(110) CaCuO2 surface (Cmmm), t_film = 8.1 Å | AM05 (remark: doubtful: it includes the strain energy of another functional's geometry) | surface energy σ 1.25 J/m2
(110) Ba2Nb2O7 surface (C2/m), t_film = 18.6 Å | HSE06 hybrid DFT | calculated E_g^dir 5.583 eV
(110) MgRuCoGe surface (F-43m), t_film = 6.3 Å | SevenNet-l3i5 (machine-learned potential) | surface energy σ 1.43 J/m2
Sc3Au2Cu (P4/mmm), (101) surface, 9.4 Å film | r²SCAN+SOC | E_vac − E_F 3.62 eV
HfZr2Ti4N7 (R3m), B substituting for N (site 7 of 7), 14.3% B | HSEsol | density of states within about 0.4 eV of the Fermi energy 0.283 states/eV per atom
Cr3Ga4 (C2/m), antimony dopant on a chromium site (next to 5 Cr and 7 Ga), sublattice concentration 1/18 | PET-OMat-S (machine-learned potential) | energy of substitution 1.75 eV
MgHg2Se3 (Imm2) | HSEsol | calculated E_g^dir 0.860 eV
fergusonite lanthanum niobate | HSE06 hybrid DFT | calculated width of the largest electronic gap close to E_F 5.351 eV | calculated energy separation between the highest filled and lowest empty states 5.351 eV; vs experiment: band gap 4.35 eV (monoclinic fergusonite, powder, UV-vis diffuse reflectance)
Ni4ZnO5, (001)-oriented film, around 7 Å thick, {110} surface in the parent cubic setting | TM (remark: not the ground state; doubtful) | E_vac − E_F 4.37 eV
ThSi2-type yttrium disilicide (I4_1/amd), palladium dopant on a silicon site, sublattice concentration 1/20 | r²SCAN+D3(BJ)-ATM | energy of substitution -2.74 eV
Mg12CSe11 (Cc), mid pair | r²SCAN0 | calculated energy separation between the highest filled and lowest empty states 3.061 eV | net spin magnetisation per cell 4 Bohr magnetons | max. atomic spin moment m_s 1.252 Bohr magnetons
(010) La3Pt4Ge2 surface (C2/m), t_film = 8.6 Å | vdW-DF-cx | E_vac − E_F 3.49 eV